Within DFT (PBEsol), the (110) surface plane of Pd5Ni in P4/mmm (t_film = 3.8 Å) is found to have a highest spin magnetic moment among all atomic sites of 0.977 μB.
Within DFT (PBEsol), a neutral cadmium-site vacancy (V(Cd)) (site 1 of 6) in ordered CdSe0.5Te0.5 in Pmm2 (24-atom simulation cell) is found to have a highest spin magnetic moment among all atomic sites of 0.046 μB.
A sheet of Ag2RuBr6 in R-3 (1 layer) was studied in HISS, where its highest spin magnetic moment among all atomic sites equals 1.806 μB.
Within r²SCAN+rVV10, ZrVO4 in P2/c is found to have a highest spin magnetic moment among all atomic sites of 0.827 μB.
V4O3F5 in Imm2 was studied in DFT-LDA, where its highest spin magnetic moment among all atomic sites equals 2.537 μB.
VNb4O12 in P1 was studied in DFT (PBEsol), where its highest spin magnetic moment among all atomic sites equals 0.710 μB.
KMnF3 in I4/mcm was studied in r2SCAN meta-GGA (remark: not the ground state), where its highest spin magnetic moment among all atomic sites equals 4.622 μB. Measurements on KMnF3 (Pnma) find an ordered moment of 4.8 μB (for Mn, 10 K, neutron powder diffraction).
Cs2KCr3Te6 in C2/m was studied in vdW-DF-cx, where its highest spin magnetic moment among all atomic sites equals 3.231 μB.
The (110) surface plane of Sr2Ru3O8 in C2/m (t_film = 10.8 Å) was studied in r2SCAN meta-GGA, where its highest spin magnetic moment among all atomic sites equals 1.276 μB.
The (110) surface plane of VPdAu in I4mm (t_film = 3.9 Å) was studied in DFT-LDA (remark: doubtful), where its highest spin magnetic moment among all atomic sites equals 1.157 μB.
Within HSE06 hybrid DFT, Sn substituting for Bi in GdBi2O4Cl in P4/mmm (under -3% of biaxial strain in the (001) plane, 25% Sn) (remark: doubtful) is found to have a highest spin magnetic moment among all atomic sites of 6.837 μB.
In15Ga9Te12AsSe11 in P31m was studied in HSE06+D3(BJ) (remark: doubtful: the moment doesn't fit the electron count, so bands are partly filled on this k-mesh), where its highest spin magnetic moment among all atomic sites equals 0.139 μB.
perovskite ScCrO3 was studied in r²SCAN+rVV10 (remark: not the ground state), where its highest spin magnetic moment among all atomic sites equals 2.519 μB. Experiment gives it an ordered moment of 2.7 μB (for Cr, at 1.5 K, by neutron diffraction, on a powder).
Within DFT (PBEsol), lead substituting for indium (Pb(In)) (site 1 of 2) in Sc12CuIn3 in P4/mmm (on 1 of 6 sublattice sites) is found to have a highest spin magnetic moment among all atomic sites of 0.490 μB.
Within HLE17, FeAsO4 in C2 is found to have a highest spin magnetic moment among all atomic sites of 3.972 μB. In experiments on FeAsO4 (P21/c), the ordered moment is 4.01 μB (for Fe, 4.2 K, time-of-flight neutron powder diffraction).
Within rVV10, CrGe2F6 in P-1 is found to have a highest spin magnetic moment among all atomic sites of 3.248 μB.
A nanosheet of Cu2MoCl6 was studied in r2SCAN meta-GGA, where its highest spin magnetic moment among all atomic sites equals 1.823 μB.
Within DFT (PBEsol), Br substituting for O (next to 2 Al and 1 V) in AlVO4 in Pnc2 (1 in 16) (remark: doubtful: differences from other cells or methods may come from unequal k-meshes, smearings or other settings) is found to have a highest spin magnetic moment among all atomic sites of 0.385 μB.
Within HSE06 hybrid DFT, LiMnF4 in P21/c is found to have a highest spin magnetic moment among all atomic sites of 3.453 μB.
Within HSE06 hybrid DFT, a (11-20)-cut slab of CsReCl6 (approximately 14 Å thick, indexed in the ordered unit cell, with I on the outermost Cl sites) is found to have a highest spin magnetic moment among all atomic sites of 1.435 μB.
VInSbF6 in P3 was studied in rVV10, where its highest spin magnetic moment among all atomic sites equals 2.282 μB.
Within DFT (PBEsol), the (10-10) surface plane of Ir5Co in P-62m (t_film = 4.0 Å) (remark: not the ground state; doubtful) is found to have a highest spin magnetic moment among all atomic sites of 1.875 μB.
Within DFT (PBEsol), the (100) surface of Cu2MnSiS4 in I-42m (7.9 Å film) is found to have a highest spin magnetic moment among all atomic sites of 3.845 μB.
The (010) surface plane of Rb2NaMnO4 in P21/m (t_film = 14.9 Å) was studied in r²SCAN+rVV10, where its highest spin magnetic moment among all atomic sites equals 1.534 μB.